dolomite CaMg(CO3)2 in R-3
functional: LDA
compression modulus: 108 GPa
experiment: bulk modulus = 94.9 GPa (dolomite, single crystal, 298 K, adiabatic)

Tl4CdI6 in P4/mnc
functional: revTPSS
V/N: 37.2 A^3/atom
experiment: volume = 37.19 Å³/atom (293 K, diffraction)